{"formula": "bcc tantalum", "case": "under biaxial strain of +1.5% in the (001) plane, other dimensions fixed", "xc": "optB88-vdW", "density of states within about 0.2 eV of the Fermi level [states/eV per atom]": 1.415, "mean Fermi velocity [10⁵ m/s]": 5.671, "energy relative to the unstrained cell [meV/atom]": 10.77, "mean in-plane stress, positive in tension [GPa]": 5.939}
{"formula": "antifluorite lithium telluride", "sg": "Fm3̄m, #225", "case": "at a pressure of 1.5 GPa", "xc": "PBE", "volume [Å³ per atom]": 21.9, "expt.": "Li2Te (Fm-3m) at ambient pressure: volume = 22.93 Å³/atom (diffraction)"}
{"formula": "PdAgSnSb", "sg": "P3m1, #156", "xc": "r2SCAN", "elastic constant C13 [GPa]": 51.10, "elastic constant C33 [GPa]": 131.2, "elastic constant C44 [GPa]": 27.13, "Drude plasma energy (mean over directions) [eV]": 6.231, "Drude plasma energy (in the basal plane) [eV]": 6.726, "Drude plasma energy (along c) [eV]": 5.100}
{"formula": "silicon carbide", "sg": "P3m1, #156", "case": "(0001) in-plane biaxial strain of -1.5%", "xc": "PBE0@PBE", "calculated band gap [eV]": 1.83, "expt.": "unstrained SiC (4H, P63mc): band gap = 3.27 eV (298 K)"}
{"formula": "ordered Cd₀.₅Hg₀.₅S", "sg": "P3m1, #156", "xc": "PBEsol", "calculated band gap [eV]": 0.16}
{"formula": "InB₂P₃", "sg": "I4̄m2, #119", "xc": "PET-OMAD-S (machine-learned potential)", "remark": "without LO-TO splitting", "top optical phonon [cm⁻¹]": 699}
{"formula": "lead metaniobate", "sg": "P3̄1m, #162", "xc": "PET-OMAD-S (machine-learned potential)", "bulk modulus [GPa]": 94}
{"formula": "Ca₂PI", "sg": "R3̄m, #166", "xc": "HSE06@PBE", "calculated band gap [eV]": 2.43}
{"formula": "AlBP₂", "sg": "R3m, #160", "xc": "PBEsol on HSE06 bands with spin–orbit coupling", "electron mobility at 300 K (mean over directions) [cm²/(V s)]": 460.0, "electron mobility at 300 K (in the basal plane) [cm²/(V s)]": 392.8, "electron mobility at 300 K (along c) [cm²/(V s)]": 594.4}
{"formula": "Al₂Ge", "sg": "I4/mcm, #140", "xc": "PBE", "remark": "doubtful: it includes the strain energy of another functional's geometry", "energy of formation [eV per atom]": 0.11}
{"formula": "AlB₃N₄", "sg": "P4̄3m, #215", "case": "+1.12% shear, axes [110] and [001]", "xc": "GW (G0W0@PBE)", "calculated band gap [eV]": 5.06}
{"formula": "KAs₄O₆I", "sg": "P6/mmm, #191", "xc": "r2SCAN", "mean electron mass [electron masses]": 0.38}
{"formula": "cadmium germanium nitride", "sg": "R3̄m, #166", "xc": "mBJ", "mean electron mass [electron masses]": 0.16}
{"formula": "rutile ruthenium dioxide", "xc": "r2SCAN+D3(BJ)", "energy of formation [eV per atom]": -1.19, "expt.": "formation enthalpy = -72.8 kcal/mol (298 K)"}
{"formula": "ZrNbSi", "sg": "P3m1, #156", "xc": "PBEsol", "lowest optical phonon at the zone centre (negative if imaginary) [cm⁻¹]": 168.3}
{"formula": "3R-calcium digermanide", "xc": "PBEsol", "density of states within about 0.2 eV of the Fermi level [states/eV per atom]": 0.196, "mean Fermi velocity [10⁵ m/s]": 4.528, "shear modulus (Hill average) [GPa]": 41.07, "Young's modulus (Hill average) [GPa]": 98.72, "elastic constant C11 [GPa]": 109.2, "elastic constant C12 [GPa]": 29.47}
{"formula": "KAsS2", "sg": "R-3m", "xc": "PBEsol", "elastic constant C33 [GPa]": 90.88, "elastic constant C44 [GPa]": 32.21, "Poisson's ratio (Hill average)": 0.238, "longitudinal speed of sound in a polycrystal [km/s]": 5.281, "transverse speed of sound in a polycrystal [km/s]": 3.096, "elastic Debye temperature [K]": 362.8}
{"formula": "IrCuAl2", "sg": "P4/mmm", "xc": "r2SCAN", "resistivity at 300 K [μΩ cm]": 10.6}
{"formula": "TiZr₂NbN₄", "sg": "P6̄m2, #187", "xc": "PBEsol", "resistivity at 300 K [μΩ cm]": 40.8}
{"formula": "zinc-blende ZnS", "xc": "PBEsol", "Poisson's ratio (Hill average)": 0.310, "longitudinal speed of sound in a polycrystal [km/s]": 5.454, "transverse speed of sound in a polycrystal [km/s]": 2.864, "elastic Debye temperature [K]": 356.0, "expt.": "Poisson's ratio = 0.31 (sphalerite), longitudinal speed of sound = 5.31 km/s (sphalerite, mean value for mineral), transverse speed of sound = 2.776 km/s (295 K, Voigt-Reuss-Hill average of measured elastic constants), Debye temperature = 339 K (calorimetric, low-temperature heat capacity)"}
{"formula": "SrCu₂Si₂", "sg": "I4/mmm, #139", "xc": "LDA", "volume [Å³ per atom]": 16.3, "expt.": "volume = 17.64 Å³/atom (diffraction)"}
{"formula": "rock-salt HfC", "sg": "Fm-3m", "xc": "PBEsol+SOC", "volume [Å³ per atom]": 12.2}
{"formula": "scandium monosulfide", "sg": "P6₃/mmc, #194", "xc": "PET-OMAD-S (machine-learned potential)", "volume [Å³ per atom]": 17.4, "expt.": "ScS (Fm-3m): volume = 17.23 Å³/atom (diffraction)"}
{"formula": "thortveitite-type indium disilicate", "xc": "PET-OMAD-S (machine-learned potential)", "volume [Å³ per atom]": 12.1, "expt.": "volume = 11.89 Å³/atom (300 K, diffraction)"}